According to PET-OMat-S (machine-learned potential), V3Ta2HfC3 (P3m1) has a volume of 12.8 Å³ per atom.
According to HSE06 hybrid DFT, stannite GaZn2CuSe4 (I-42m) has a volume of 22.7 Å³ per atom.
According to SG4, InCuCdMgSe4 (Cm) has an energy of formation of -0.58 eV per atom.
At the DFT-LDA level, Zn3MgSe4 (R3m) shows an energy of formation of -0.79 eV per atom.
At the GFN1-xTB (tight binding) level, hexagonal-diamond Ge (P63/mmc) shows a volume of 24.3 Å³ per atom. As measured, Ge (Fd-3m) has a volume of 22.64 Å³/atom (298 K, diffraction).
At the MACE-MPA-0 (machine-learned potential) level, ZnMgCdSSe2 (Cc) (+1.5% [010] uniaxial strain) shows a volume of 25.7 Å³ per atom.
According to r2SCAN meta-GGA, OsYNaH6 (F-43m) has a density of 5.895 g/cm³, a mean distance to the nearest neighbour of 1.880 Å, a lattice constant a of 7.029 Å and a mean distance from the Y site to its 12 nearest neighbours of 2.485 Å.
At the r2SCAN meta-GGA level, AlGaO3 (Cm) shows a calculated band gap of 3.83 eV. As measured, AlGaO3 (alloy, R-3c) has a band gap of 6.45 eV (film, XPS energy-loss onset).
According to rSCAN, O1-NiO2 (P-3m1) has a calculated band gap of 1.21 eV.
According to DFT-LDA, Ba2OPo (P4/nmm) has a mean electron mass of 0.28 electron masses.
At the HSE06 hybrid DFT level, Ta2Pd (Fmmm) shows a volume of 16.7 Å³ per atom.
At the HSE06 hybrid DFT level, PbLaRbF6 (P3) shows a calculated smallest direct gap of 6.573 eV and a hole mass (harmonic mean over directions) of 3.744 m_e.
At the r2SCAN meta-GGA level, HfCdCu2Se2Te2 (Fmm2) (+0.5% isotropic strain within the (001) plane) shows a lowest optical phonon at the zone centre (negative if imaginary) of 40.99 cm⁻¹.
According to r²SCAN+D3(BJ), Cd2SrRb2S4 (C2/m) (+2% isotropic strain within the (001) plane) has a volume of 29.0 Å³ per atom.
According to GW (G0W0@r²SCAN), Mg3Hg2Se5 (R3m) (on the lattice of Cd3Hg2Se5) has a calculated smallest direct gap of 1.206 eV.
At the HSE06 hybrid DFT level, PtPd3Lu4P4 (Fmm2) shows an energy of formation of -1.39 eV per atom.